Simulation summary

ZnGa2GeN4 (Pmn21); DFT-HSE06; computed direct band gap: 3.24 eV; ρ_calc: 6.09 g/cm3; energy relative to competing phases: -1 meV per atom [expt.: ZnGa2GeN4 (alloy, P63mc): band gap = 3.02 eV]
monoclinic copper magnesium indium selenide CuMg2InSe4 (No. 8); r2SCANh; computed direct band gap: 0.89 eV; computed band gap including spin-orbit coupling: 0.88 eV; ρ_calc: 4.44 g/cm3; energy relative to competing phases: 32 meV per atom
orthorhombic Au2BaSiS4 (No. 23); DFT-HSE06; computed direct band gap: 2.11 eV
trigonal PbBaTeO6 (No. 149); DFT-HSE06; computed direct band gap: 3.41 eV
HgCdPCl (Pmma); DFT-HSE06; computed direct band gap: 2.60 eV
orthorhombic tantalum oxide Ta2O5 (No. 59); DFT-HSE06; computed direct band gap: 4.52 eV [expt.: Ta2O5 (Amm2): band gap = 4.0 eV (powder, diffuse reflectance)]
chalcopyrite AlLiTe2; DFT-HSE06; computed direct band gap: 3.13 eV; computed band gap including spin-orbit coupling: 2.88 eV
monoclinic copper indium telluride CuIn5Te8 (No. 5); DFT-HSE06; computed direct band gap: 0.97 eV [expt.: CuIn5Te8 (alloy, I-42m): band gap = 0.94 eV (UV-vis absorption)]